Calculated properties

HfTiCu3 (P4mm), 1 + 1 superlattice by PBEsol → net spin moment 0.03 μ_B/atom
CoNiAu2Cu2In2 (P-4m2, No. 115), SL with (m, n) = (1, 1) by mBEEF (remark: not the ground state) → net spin moment 0.22 μ_B/atom
Co-Ni-Fe-Cu compound CoNiFeCu (Pmm2, No. 25), SL with (m, n) = (1, 1) by LDA (VWN) → net spin moment 1.14 μ_B/atom
Sr4NiCo3 (Pmm2) by PBEsol → net spin moment 0.30 μ_B/atom
MnFeNi4GaSi (P4/mmm, No. 123), SL with (m, n) = (3, 3) by r2SCAN (remark: doubtful: it relaxed to a cell whose proportions differ from the given one's by over 8%) → net spin moment 1.04 μ_B/atom
MnCrB2 (manganese chromium boride) (I-4m2, No. 119), SL with (m, n) = (1, 1) by HSE06 → net spin moment 0.64 μ_B/atom
Fe2KSe2 (iron potassium selenide) (I4/mmm, No. 139) by r2SCAN → net spin moment 1.30 μ_B/atom
Sc2IrCo (Fm-3m) by PBEsol → net spin moment 0.06 μ_B/atom
Fe-Ru-Rh-Pt compound Fe2RuRhPt2 (P4mm, No. 99), SL with (m, n) = (1, 1) by v2-sregTM (remark: not the ground state) → net spin moment 0.88 μ_B/atom
Zn2VSe4 (zinc vanadium selenide) (I-4, No. 82) by optB88-vdW → net spin moment 0.14 μ_B/atom
TaMnO2F4 (P4/mmm), 1 + 1 superlattice by HSE06 → net spin moment 0.50 μ_B/atom
MnMoCo2Ni4 (P4/mmm), 2 + 2 superlattice by PBEsol → net spin moment 0.62 μ_B/atom
Pt4CoNi (P4/nmm) by LDA → net spin moment 0.60 μ_B/atom
Ni-Co-Al compound NiCo3Al2 (P4/mmm, No. 123) by r2SCAN-L → net spin moment 0.41 μ_B/atom
Co-Ni compound CoNi (P4/nmm, No. 129), SL with (m, n) = (2, 2) by LDA → net spin moment 1.06 μ_B/atom; vs experiment: Co0.5Ni0.5 (alloy, Fm-3m): saturation moment per atom 1.14 μB
MnFeB (manganese iron boride) (P4/mbm, No. 127), SL with (m, n) = (1, 1) by PBEsol+SOC → net spin moment 0.51 μ_B/atom
Cu3FeSe2S2 (P-42m, No. 111), SL with (m, n) = (2, 2) by PBEsol → net spin moment 0.38 μ_B/atom
CrFeSi2 (chromium iron silicide) (Fm-3m, No. 225) by MS-PBEl → net spin moment 0.41 μ_B/atom
Fe2CuCo2NiGa2 (P-4m2, No. 115) by PBEsol → net spin moment 0.91 μ_B/atom
Cr-Fe-Ni compound CrFeNi8 (P4/n, No. 85), SL with (m, n) = (2, 2) by MS0 → net spin moment 1.11 μ_B/atom
Fe-Pt-Ni compound FePtNi (P-6m2, No. 187) by PBEsol → net spin moment 1.28 μ_B/atom
ordered Hf0.5Ti0.5Cl3 (P-31m, No. 162) by HSE06+D3(BJ) (remark: doubtful) → net spin moment 0.00 μ_B/atom
L12 CoPt3 by rVV10 → net spin moment 0.75 μ_B/atom; vs experiment: saturation moment per atom 0.61 μB
Y2Co3RuSi4 (P-4m2) by HSE06 → net spin moment 0.08 μ_B/atom